Compound, Symmetry, Case, Theory, Remark, Calculated band gap [eV], measured
Sc2InN3, I4/mmm, +1.5% uniaxial strain along [110], HSEsol, -, 1.56, -
hexagonal NbSi2, -, -1.5% uniaxial strain along [1-100], revPBE, -, 0.00, "unstrained NbSi2 (P6222): band gap = 0 eV (a metal, no gap)"
Rh2CdGe3, Fmm2, -, LAK, -, 0.00, -
CdHgZnTe3, Imm2, -, HSE06@PBE, "doubtful: differences from other cells or methods may come from unequal k-meshes, smearings or other settings", 1.06, -
Li2RhGaO4, P-3m1, -, GGA-PBE, -, 0.44, -
Li2ScTa, Pmm2, -0.75% uniaxial strain along [100], vdW-DF2, -, 0.00, -
ε-Ag3Sn, Pmmn, -, GGA-PBEsol, -, 0.00, "band gap = 0 eV (a metal, no gap)"
Al2BAs3, P3m1, on the lattice of Ga2BAs3, HSE, -, 1.00, -